compound, space group, case, functional, remark, result, experiment
HfTi2N, C2/m, (001) surface, r2SCAN, -, workfunction 4.69 eV, -
orthorhombic WRh5, Cmmm, -, "r2SCAN, intrinsic part, bands filled at 300 K", -, r2SCAN spin Hall conductivity with spin polarization parallel to the spin current 167 ħ/e S/cm; spin Hall conductivity (r2SCAN) 470 ħ/e S/cm, -
matlockite-type samarium oxychloride, -, (001) facet, r2SCAN, 4f levels left out, ionization potential 7.65 eV, -
triclinic BaGa2GeSe6 (BGGSe), P1, -, r2SCAN, -, K0 29 GPa, -
tetragonal La2BiN, P4/nmm, -, "PBEsol, harmonic", -, "PBEsol frequency of the lowest zone-center optical mode (imaginary given as negative) 12 1/cm; ω_max(Γ) (PBEsol, no NAC) 477 1/cm; lowest cell-doubling zone-boundary phonon frequency from PBEsol (imaginary frequencies given as negative) -27 1/cm; largest imaginary phonon frequency from PBEsol (shown as negative, 0 if none) -27 1/cm; maximum phonon frequency (PBEsol) 503 1/cm", -
α-strontium aluminate, -, -, r2SCAN, -, highest directional κL at room temperature (r2SCAN) 2.88 W/(m·K), -
orthorhombic ZrSnTe4, Cmc2_1, (021) facet, r2SCAN+rVV10, -, specific surface energy 0.27 J/m^2, -
orthorhombic Rb2BaNb2O7, Fmm2, -, HSE06, -, computed VBM–CBM gap 3.30 eV, -
tetragonal Tl2CdGeTe4, I-42m, -, HSE06, -, computed lowest direct bandgap 1.01 eV; computed SOC-corrected band gap 0.82 eV; crystal density 6.96 g/cm3; energy relative to competing phases 0 meV/atom, -
Ti2NbBi, P4/mmm, -, r2SCAN, -, shear modulus 62 GPa; tensile modulus 161 GPa, -
CaMnO2, R-3m, (10-14) surface, r2SCAN, -, ionization potential 3.08 eV, -
monoclinic Y2FeCrO6, P2_1/c, (010) facet, r2SCAN, -, specific surface energy 1.60 J/m^2, -
Ni2In-type calcium fluoride, -, -, r2SCAN+rVV10, without LO-TO splitting, ω_max(Γ) 434 1/cm, "CaF2 (fluorite, Fm-3m): highest zone-centre phonon = 320 cm⁻¹ (Raman spectroscopy)"
tetragonal HfTaC2, I4_1/amd, -, r2SCAN, -, cell volume per atom 11.7 Å³/atom, -
orthorhombic NiUSe3, Pnma, -, r2SCAN, -, visible light transmittance of a film 200 nm thick 0.00 %; plasmonic figure of merit −ε′/ε″ at 555 nm 0.00; 555 nm reflectivity 38 %; ΔR between polarizations at 555 nm 5 points, -
Al4C3, P63mc, -, Boltzmann equation in the hybrid HSE06, -, "relative coherence contribution to the lattice thermal conductivity at room temperature (BTE, HSE06) 1.64 %; ratio of maximum to minimum directional lattice thermal conductivity at room temperature from the Boltzmann transport equation with HSE06 1.27; smallest principal value of the HSE06 BTE lattice thermal conductivity tensor at room temperature 18.29 W/(m·K); avg. phonon linewidth/frequency (300 K, BTE, HSE06) 1.15 %; orientation-averaged phonon thermal conductivity at room temperature calculated with the HSE06 hybrid functional 21.6 W/(m·K)", -